SevenNet-0 (machine-learned potential) predicts that Rb4KH5 [R-3m] has an average volume per atom of 27.1 Å³ per atom.

DFT-PBEsol gives ScNi$_{2}$Ga [Fm$\bar{3}$m, #225] an average volume per atom of 13.2 Å³ per atom. As measured, it has a volume of 13.67 Å³/atom (diffraction).

DFT-r2SCAN gives Heusler YAu2In [Fm-3m] an average volume per atom of 21.0 Å³ per atom. When YAu2In (Fm-3m) is measured, the volume is 20.58 Å³/atom (diffraction).

DFT-PBEsol predicts that In3P2As [Pmm2] has an average volume per atom of 26.3 Å³ per atom.

SOGGA11 gives SrPdIn$_{2}$Ga$_{2}$ [Cmc2$_{1}$, #36] an average volume per atom of 24.0 Å³ per atom.

r2SCAN+rVV10 gives CoCuSn4 [R-3m] an average volume per atom of 20.3 Å³ per atom.

DFT-PBEsol predicts that CrTi2NbN4 [P2/m] has an average volume per atom of 9.4 Å³ per atom.

DFT-r2SCAN predicts that GeSiCSn [Pmm2] has an average volume per atom of 18.4 Å³ per atom.

PET-OMat-S (machine-learned potential) predicts that PtTe [P6$_{3}$/mmc, #194] has an average volume per atom of 22.2 Å³ per atom. Experimentally, it has a volume of 19.93 Å³/atom (diffraction).

MACE-MPA-0 (machine-learned potential) gives Ba$_{4}$Cu$_{8}$Te$_{3}$Se$_{5}$ [Pm, #6] an average volume per atom of 24.1 Å³ per atom.

DFT-HSE06 predicts that Ti3MoCu2 [P4/mmm] has an average volume per atom of 14.9 Å³ per atom.

MEAM (force field) gives Ni8Cu [I4/mmm] an average volume per atom of 11.0 Å³ per atom.

DFT-r2SCAN predicts that ZrSnO4 [I41md] has an average volume per atom of 12.6 Å³ per atom.

WC gives Cd2SnPbPAs3 [P1] an average volume per atom of 28.4 Å³ per atom.

MACE-MPA-0 (machine-learned potential) predicts that Sr$_{3}$TiAl$_{2}$O$_{9}$ [P$\bar{3}$m1, #164] has an average volume per atom of 11.7 Å³ per atom.

DFT-r2SCAN predicts that ordered ScSi$_{0.75}$Ge$_{0.25}$ [Cm, #8] has an average volume per atom of 18.4 Å³ per atom.

PET-MAD-S 1.6 (machine-learned potential) gives Sr$_{2}$Pt$_{2}$Al$_{3}$ [C2/m, #12] an average volume per atom of 22.3 Å³ per atom.

DFT-HSE06 predicts that ordered BaMg$_{0.5}$Cd$_{0.5}$ [P4/mmm, #123] has an average volume per atom of 40.7 Å³ per atom.

DFT-HSE06 predicts that AgGaS2 [Pmn21] has an average volume per atom of 22.1 Å³ per atom. Experiment gives AgGaS2 (I-42d) a volume of 21.15 Å³/atom (diffraction).

DFT-PBEsol predicts that TaVPt$_{4}$Ni$_{2}$ [C222, #21] has an average volume per atom of 13.8 Å³ per atom.

DFT-PBEsol gives CrPdPt$_{2}$ [P4/mmm, #123] an average volume per atom of 14.3 Å³ per atom.

DFT-r2SCAN gives AgCdGaSe$_{3}$ [Cc, #9] an average volume per atom of 26.2 Å³ per atom.

EAM (force field) predicts that ZrTiPd [I4mm, #107] (remark: doubtful: it relaxed to a cell whose proportions differ from the given one's by over 8%) has an average volume per atom of 18.9 Å³ per atom.

DFT-r2SCAN gives Al$_{3}$B$_{2}$P$_{5}$ [Imm2, #44] an average volume per atom of 16.6 Å³ per atom.

DFT-r2SCAN predicts that Mg2HfPt3 [P-3m1] has an average volume per atom of 16.6 Å³ per atom.

SevenNet-0 (machine-learned potential) predicts that Mg2AgGaS4 [I-42m] has an average volume per atom of 22.7 Å³ per atom.

DFT-HSE06 gives AuCu$_{4}$Ag$_{2}$In$_{2}$ [C2/m, #12] an average volume per atom of 16.0 Å³ per atom.

DFT-PBEsol predicts that Mg$_{2}$ScPd [F$\bar{4}$3m, #216] has an average volume per atom of 18.4 Å³ per atom.

DFT-r2SCAN predicts that PbSnSe$_{2}$ [R$\bar{3}$m, #166] has an average volume per atom of 28.4 Å³ per atom.

PET-OMAD-S (machine-learned potential) gives MgSc5N6 [C2/m] an average volume per atom of 11.1 Å³ per atom.

PET-OMat-S (machine-learned potential) gives TiNiCuAl [F-43m] an average volume per atom of 13.1 Å³ per atom.

SevenNet-l3i5 (machine-learned potential) predicts that BaAgBiSe$_{3}$ [P2$_{1}$/m, #11] has an average volume per atom of 30.0 Å³ per atom.